{"compound": "intermetallic Y5Th3Ru8(111) surface", "space_group": "Pm-3m, #221", "method": "r2SCAN+rVV10", "γ_surf [J m⁻²]": 1.85}
{"compound": "Zn4B6O13", "space_group": "I-43m, #217", "experiment": "band gap 5.82 eV (powder, absorption spectroscopy)", "method": "HSE06", "calculated direct gap E_g^dir [eV]": 5.66}
{"compound": "perovskite KMgF3", "space_group": "Pm-3m", "method": "r²SCAN", "E_ST(h⁺) [eV]": 1.34, "hole polaron level depth (ε_pol − E_VBM) [eV]": 4.05}
{"compound": "Mg4P6N12S", "space_group": "I-43m", "method": "HSE06", "calculated VBM–CBM gap [eV]": 6.35}
{"compound": "cation-first In4P3As/InAs interface with InAs under +0.5% strain", "method": "PBEsol", "magnitude of the barrier-layer strain ε_b [%]": 3.16}
{"compound": "TmAl3S6", "space_group": "I422", "method": "r²SCAN", "remark": "4f levels left out", "calculated direct gap E_g^dir [eV]": 3.18}
{"compound": "LiNbO3-type NiPbO3", "method": "r2SCAN+U", "total magnetic moment per atom [μB per atom]": 0.00}
{"compound": "SrHfO3 (strontium hafnium oxide)", "space_group": "Pnma, #62", "experiment": "SrHfO3 (Pnma): band gap 6.1 eV (film, spectroscopic ellipsometry)", "method": "r2SCAN+rVV10", "calculated direct gap E_g^dir [eV]": 4.77}